Computed values

NbC in P63/mmc, on the lattice of NbN | r2SCAN meta-GGA | phonon-induced electrical resistivity parallel to the basal plane at 300 K 53.53 μΩ·cm | c-axis electron-phonon resistivity at 300 K 34.76 μΩ·cm | electron-phonon coupling strength λ 1.404 | mean free path l_e of conduction electrons at 300 K 2.039 nm; vs lab value: unstrained NbC (Fm-3m): resistivity = 19 μΩ cm, resistivity = 35 μΩ cm (298 K), electron–phonon coupling constant = 0.61
Hf2CN in P-3m1 | DFT (PBEsol) | phonon-induced electrical resistivity parallel to the basal plane at 300 K 32.48 μΩ·cm | c-axis electron-phonon resistivity at 300 K 16.42 μΩ·cm | electron-phonon coupling strength λ 0.489 | mean free path l_e of conduction electrons at 300 K 6.408 nm
N4Nb3Zr in P-6m2, same cell size and shape as Hf3ZrN4 | DFT (PBEsol) | phonon-induced electrical resistivity parallel to the basal plane at 300 K 35.85 μΩ·cm | c-axis electron-phonon resistivity at 300 K 171.6 μΩ·cm | electron-phonon coupling strength λ 0.471 | mean free path l_e of conduction electrons at 300 K 4.620 nm
lutetium (Lu) in P63/mmc, ε_[0001] = +2%, uniaxial | r2SCAN meta-GGA | phonon-induced electrical resistivity parallel to the basal plane at 300 K 85.79 μΩ·cm | c-axis electron-phonon resistivity at 300 K 37.12 μΩ·cm | electron-phonon coupling strength λ 0.720 | mean free path l_e of conduction electrons at 300 K 2.043 nm; vs lab value: unstrained Lu (P63/mmc): resistivity = 76.6 μΩ cm (in the basal plane, 295 K, handbook value), resistivity = 34.7 μΩ cm (single crystal, along c, 298 K), electron–phonon coupling constant = 0.31
lithium (Li) in Im-3m, -2.25% (111) biaxial strain | DFT (PBEsol) (remark: doubtful: differences from other cells or methods may come from unequal k-meshes, smearings or other settings) | phonon-induced electrical resistivity parallel to the basal plane at 300 K 11.20 μΩ·cm | c-axis electron-phonon resistivity at 300 K 12.68 μΩ·cm | electron-phonon coupling strength λ 0.501 | mean free path l_e of conduction electrons at 300 K 10.90 nm; vs lab value: unstrained Li (Im-3m): resistivity = 8.55 μΩ cm (273 K, conductivity), resistivity = 9.26 μΩ cm (given as conductivity); unstrained Li (phase not stated): electron–phonon coupling constant = 0.4 (recommended thermodynamic lambda)
cubic Laves phase HfW2, ε_[111] = -0.5%, uniaxial | DFT (PBEsol) | phonon-induced electrical resistivity parallel to the basal plane at 300 K 10.97 μΩ·cm | c-axis electron-phonon resistivity at 300 K 10.93 μΩ·cm | electron-phonon coupling strength λ 0.212 | mean free path l_e of conduction electrons at 300 K 15.19 nm
blue gold (AuIn2), -1% (001) biaxial strain | DFT (PBEsol) | phonon-induced electrical resistivity parallel to the basal plane at 300 K 7.570 μΩ·cm | c-axis electron-phonon resistivity at 300 K 7.184 μΩ·cm | electron-phonon coupling strength λ 0.379 | mean free path l_e of conduction electrons at 300 K 15.91 nm; vs lab value: unstrained AuIn2 (Fm-3m): resistivity = 8 μΩ cm (295 K, quoted from Jan et al.), resistivity = 6.3 μΩ cm (273 K)
TiAg in P4/nmm, on the lattice of TiCd | DFT (PBEsol) | phonon-induced electrical resistivity parallel to the basal plane at 300 K 28.34 μΩ·cm | c-axis electron-phonon resistivity at 300 K 56.03 μΩ·cm | electron-phonon coupling strength λ 0.610 | mean free path l_e of conduction electrons at 300 K 7.075 nm
Hf2TiN3 in P-3m1, on the lattice of Hf2TiC3 | DFT (PBEsol) | phonon-induced electrical resistivity parallel to the basal plane at 300 K 27.14 μΩ·cm | c-axis electron-phonon resistivity at 300 K 26.86 μΩ·cm | electron-phonon coupling strength λ 0.940 | mean free path l_e of conduction electrons at 300 K 3.191 nm
CInTi2 MAX phase, at p = 7.5 GPa | DFT (PBEsol) | phonon-induced electrical resistivity parallel to the basal plane at 300 K 7.572 μΩ·cm | c-axis electron-phonon resistivity at 300 K 33.88 μΩ·cm | electron-phonon coupling strength λ 0.122 | mean free path l_e of conduction electrons at 300 K 19.85 nm; vs lab value: CInTi2 (P63/mmc) at ambient pressure: resistivity = 20 μΩ cm (300 K), resistivity = 20 μΩ cm (polycrystal, 295 K)
C3HfTiW in P3m1, same cell size and shape as HfWVC3 | DFT (PBEsol) | phonon-induced electrical resistivity parallel to the basal plane at 300 K 52.17 μΩ·cm | c-axis electron-phonon resistivity at 300 K 41.70 μΩ·cm | electron-phonon coupling strength λ 0.951 | mean free path l_e of conduction electrons at 300 K 4.193 nm
iridium (Ir), +1.5% (001) biaxial strain | DFT (PBEsol) | phonon-induced electrical resistivity parallel to the basal plane at 300 K 4.786 μΩ·cm | c-axis electron-phonon resistivity at 300 K 4.980 μΩ·cm | electron-phonon coupling strength λ 0.427 | mean free path l_e of conduction electrons at 300 K 8.240 nm; vs lab value: unstrained Ir (ccp, Fm-3m): resistivity = 4.71 μΩ cm (273 K); unstrained Ir (fcc, Fm-3m): resistivity = 5.3 μΩ cm (273 K), electron–phonon coupling constant = 0.35
211 MAX phase AlCTi2 | DFT (PBEsol) | phonon-induced electrical resistivity parallel to the basal plane at 300 K 8.475 μΩ·cm | c-axis electron-phonon resistivity at 300 K 33.42 μΩ·cm | electron-phonon coupling strength λ 0.153 | mean free path l_e of conduction electrons at 300 K 15.83 nm; vs lab value: resistivity = 36 μΩ cm (211 MAX phase, 300 K), resistivity = 40 μΩ cm (ceramic)
Hf in P6/mmm | DFT (PBEsol) | phonon-induced electrical resistivity parallel to the basal plane at 300 K 31.11 μΩ·cm | c-axis electron-phonon resistivity at 300 K 34.96 μΩ·cm | electron-phonon coupling strength λ 0.452 | mean free path l_e of conduction electrons at 300 K 4.611 nm; vs lab value: Hf (P63/mmc): electron–phonon coupling constant = 0.34 (empirical, from tunnelling, Tc and specific heat); Hf (hexagonal, P63/mmc): resistivity = 32 μΩ cm (single crystal, in the basal plane, 273 K), resistivity = 32.7 μΩ cm (single crystal, along c, 273 K)
ordered Zr0.5Hf0.5C in P4/mmm, same cell size and shape as ZrTaC2 | DFT (PBEsol) | phonon-induced electrical resistivity parallel to the basal plane at 300 K 12.05 μΩ·cm | c-axis electron-phonon resistivity at 300 K 11.79 μΩ·cm | electron-phonon coupling strength λ 0.151 | mean free path l_e of conduction electrons at 300 K 28.50 nm
CNZr2 in P4/mmm | DFT (PBEsol) | phonon-induced electrical resistivity parallel to the basal plane at 300 K 13.99 μΩ·cm | c-axis electron-phonon resistivity at 300 K 12.17 μΩ·cm | electron-phonon coupling strength λ 0.450 | mean free path l_e of conduction electrons at 300 K 9.156 nm
HfN4Ti2Zr in P4mm, same cell size and shape as ZrTi2NbN4 | DFT (PBEsol) | phonon-induced electrical resistivity parallel to the basal plane at 300 K 20.03 μΩ·cm | c-axis electron-phonon resistivity at 300 K 21.25 μΩ·cm | electron-phonon coupling strength λ 0.894 | mean free path l_e of conduction electrons at 300 K 3.831 nm
4H-silver in P63/mmc | r2SCAN meta-GGA | phonon-induced electrical resistivity parallel to the basal plane at 300 K 1.970 μΩ·cm | c-axis electron-phonon resistivity at 300 K 1.883 μΩ·cm | electron-phonon coupling strength λ 0.151 | mean free path l_e of conduction electrons at 300 K 45.63 nm; vs lab value: Ag (Fm-3m): resistivity = 1.6 μΩ cm (300 K), electron–phonon coupling constant = 0.1 (point-contact (transport-like) lambda, free-electron model, point-contact spectroscopy); Ag (fcc, Fm-3m): resistivity = 1.6 μΩ cm (293 K)
platinum (Pt), -1.5% (001) biaxial strain | r2SCAN meta-GGA | phonon-induced electrical resistivity parallel to the basal plane at 300 K 9.820 μΩ·cm | c-axis electron-phonon resistivity at 300 K 9.526 μΩ·cm | electron-phonon coupling strength λ 0.670 | mean free path l_e of conduction electrons at 300 K 5.319 nm; vs lab value: unstrained Pt (Fm-3m): resistivity = 10 μΩ cm (293 K), electron–phonon coupling constant = 0.6 (empirical, from tunnelling, Tc and specific heat); unstrained Pt (face-centered cubic, Fm-3m): resistivity = 10.6 μΩ cm
AuGeSc in P63mc, +1% (0001) biaxial strain | DFT (PBEsol) (remark: doubtful) | phonon-induced electrical resistivity parallel to the basal plane at 300 K 47.98 μΩ·cm | c-axis electron-phonon resistivity at 300 K 123.8 μΩ·cm | electron-phonon coupling strength λ 0.187 | mean free path l_e of conduction electrons at 300 K 34.18 nm; vs lab value: unstrained AuGeSc (P63mc): resistivity = 60 μΩ cm (polycrystal, 300 K)
MoTaW in I4mm | DFT (PBEsol) | phonon-induced electrical resistivity parallel to the basal plane at 300 K 3.407 μΩ·cm | c-axis electron-phonon resistivity at 300 K 4.193 μΩ·cm | electron-phonon coupling strength λ 0.168 | mean free path l_e of conduction electrons at 300 K 27.12 nm
hcp aluminum | DFT (PBEsol) | phonon-induced electrical resistivity parallel to the basal plane at 300 K 2.821 μΩ·cm | c-axis electron-phonon resistivity at 300 K 2.433 μΩ·cm | electron-phonon coupling strength λ 0.475 | mean free path l_e of conduction electrons at 300 K 18.49 nm; vs lab value: Al (fcc, Fm-3m): resistivity = 2.82 μΩ cm (293 K); Al (phase not stated): resistivity = 2.65 μΩ cm (99.99 percent purity), electron–phonon coupling constant = 0.38 (by McMillan's formula, from measured Tc with mu* = 0.13)
AgAl3 in I4/mmm | DFT (PBEsol) | phonon-induced electrical resistivity parallel to the basal plane at 300 K 6.167 μΩ·cm | c-axis electron-phonon resistivity at 300 K 6.884 μΩ·cm | electron-phonon coupling strength λ 0.538 | mean free path l_e of conduction electrons at 300 K 10.94 nm
ordered PtGe0.5Si0.5 in P4mm | r2SCAN meta-GGA | phonon-induced electrical resistivity parallel to the basal plane at 300 K 11.80 μΩ·cm | c-axis electron-phonon resistivity at 300 K 10.08 μΩ·cm | electron-phonon coupling strength λ 0.197 | mean free path l_e of conduction electrons at 300 K 20.39 nm